Computed values

Crystal  Space group  Case  Functional  Remark  Result  expt.
LaCuOSe (100)  No. 129  film thickness 6.0 Å  DFT (PBEsol)  -  conduction band minimum below the vacuum level 2.35 eV  -
CuHFCl  No. 160  at a (0001) biaxial strain of -1%, indices referred to the ordered structure's axes  PBE+D3(BJ)  -  a-axis length 3.815 Å; unit-cell parameter c 16.33 Å  -
rock-salt ScN  Fm-3m  (001) surface, 20.3 Å film  DFT (PBE)  -  E_surf 1.18 J m-2  -
GaAlN2  No. 156  -  DFT (PBE)  -  calculated direct band gap 2.963 eV  -
ReRu3 (0001)  No. 194  film thickness 8.6 Å  optB88-vdW  -  vacuum work function 5.23 eV  -
W  -  (110) film, about 11 Å thick  optB86b-vdW  -  N(E) within ~0.2 eV of E_F 0.696 states/eV per atom  -
LaNiSi2 (001)  No. 63  film thickness 8.2 Å  DFT-LDA  doubtful: it includes the strain energy of another functional's geometry  E_surf 1.62 J m-2  -
Ba2NbZrO6  No. 123  Ag-for-Ba substitution, 1 in every 8 substituted  DFT (PBE)  doubtful: it includes the strain energy of another functional's geometry  substitution energy E_sub 4.71 eV  -
In3Ga3As5Sb  No. 6  Mg-for-Ga substitution (site 2 of 3), 1 in every 6 substituted  DFT (PBE)  -  calculated gap between the highest occupied and lowest unoccupied levels 0.000 eV  -
Cd2SSe (11-20)  No. 156  film thickness 4.2 Å  LAK  -  conduction band minimum below the vacuum level 3.60 eV  -
Sn3SiC4  No. 215  P-for-C substitution, 1 in every 16 substituted  DFT (PBEsol)  -  substitution energy E_sub 0.50 eV  -
PtNi2  -  slab cut parallel to the (001) plane, approximately 12 Å thick, {110} in cubic notation, with copper replacing the outermost nickel  DFT (PBEsol)  -  N(E) within ~0.2 eV of E_F 1.297 states/eV per atom; spin polarization ratio near the Fermi energy -58.92 %; maximum local spin moment 0.690 μ_B  -
Pb2SnSeTe2 (10-10)  No. 164  film thickness 15.7 Å  PET-OMat-S (machine-learned potential)  -  E_surf 0.28 J m-2  -
Ge2SnSiO8  No. 1  -  DFT (PBEsol)  doubtful: the cell and its end members may not have kept one structure  ΔH_mix relative to GeSiO4 (C2) and GeSnO4 (C2) -1.259 meV/atom  -
YNi2Si2  No. 139  neutral missing Y atom, 25-atom simulation cell, with respect to the elemental phases  MACE-MPA-0 (machine-learned potential)  -  defect formation enthalpy ΔH_f 4.42 eV  -
As2Se3  No. 12  neutral missing Se atom (site 1 of 3), calculated in a cell of 30 atoms  PBE+D3  -  calculated maximum bandgap in the neighbourhood of the Fermi energy 0.627 eV; calculated gap between the highest occupied and lowest unoccupied levels 0.627 eV  undoped As2Se3 (amorphous): optical gap = 1.76 eV (Tauc plot)
SrCu2Sb2  P4/nmm  neutral Cu vacancy (5-fold site), 30-atom cell, from the pure elements  rSCAN  doubtful: it includes the strain energy of another functional's geometry  defect formation enthalpy ΔH_f 0.14 eV  -
Se  No. 152  substitutional Si, 1 in every 27 substituted  PBE+D3(BJ)  -  substitution energy E_sub 0.39 eV  -
cassiterite (SnO2)  -  -  rigid-ion Morse (force field)  -  average volume per atom 12.0 Å³/atom  volume = 11.92 Å³/atom (diffraction)
In3GaAl2N6  P3m1  neutral Ga-on-Al antisite (site 1 of 2), 36-atom cell  DFT (PBEsol)  -  mean outward NN displacement Δr around the defect 0.050 Å; max. displacement of host atoms 0.050 Å  -
InAlSbBi  R3m  -  DFT (PBE)  doubtful  elastic modulus C44 18.02 GPa; Poisson's ratio (Voigt–Reuss–Hill average) 0.275; longitudinal sound velocity v_l (polycrystalline) 3.382 km/s; polycrystalline shear wave velocity 1.884 km/s; Debye temperature Θ_D from the average sound velocity 191.1 K  -
In3Al4P4As3  No. 8  Te-for-As substitution (site 3 of 3), 1 in every 9 substituted  DFT (PBE)  -  calculated maximum bandgap in the neighbourhood of the Fermi energy 0.594 eV; calculated gap between the highest occupied and lowest unoccupied levels 0.000 eV  -
LaLuY2O6 (010)  No. 8  film thickness 5.5 Å  r2SCAN meta-GGA  -  conduction band minimum below the vacuum level 1.26 eV  -
Sn3ZnO4  No. 25  Cl-for-O substitution (next to 2 Zn), 1 in every 16 substituted  HSEsol  -  calculated maximum bandgap in the neighbourhood of the Fermi energy 0.404 eV; calculated gap between the highest occupied and lowest unoccupied levels 0.000 eV  -
TaWN2  Imm2  (100) surface, 4.4 Å film  PET-OMat-S (machine-learned potential)  -  E_surf 2.27 J m-2  -
HfSnS4  P-3m1  neutral S-on-Sn antisite, 24-atom cell, from the pure elements  rSCAN  doubtful: it includes the strain energy of another functional's geometry  defect formation enthalpy ΔH_f 3.40 eV  -
GaAlP2 (11-20)  No. 156  film thickness 5.8 Å  PET-MAD-S 1.6+D3(BJ) (machine-learned potential)  -  E_surf 1.07 J m-2  -
NiAs-type SnCu  -  -  PET-OMat-S (machine-learned potential)  -  average volume per atom 19.4 Å³/atom  volume = 19.33 Å³/atom (diffraction)
MoSeS  No. 164  Bi-for-Mo substitution (next to 6 S), Bi doping level: 8.33%  HSE06 hybrid DFT  doubtful: a missing or small moment may come from starting with too little spin, or none  calculated gap between the highest occupied and lowest unoccupied levels 0.000 eV; total magnetization of the cell 0.000 μ_B; maximum local spin moment 0.000 μ_B  -
delafossite AgAlO2 (11-20)  No. 166  film thickness 7.2 Å  HSE06@PBE  -  calculated VBM–CBM gap 2.77 eV  bulk AgAlO2 (3-layer polytype, R-3m): band gap = 3.2 eV (powder, diffuse reflectance)
ferroelectric LiNbO3 (11-20)  No. 161  film thickness 5.2 Å  DFT (PBE)  -  E_surf 0.83 J m-2  -
post-perovskite CaIrO3  -  -  DFT (PBE)  -  calculated VBM–CBM gap 0.00 eV  band gap = 0.34 eV (post-perovskite, resistivity)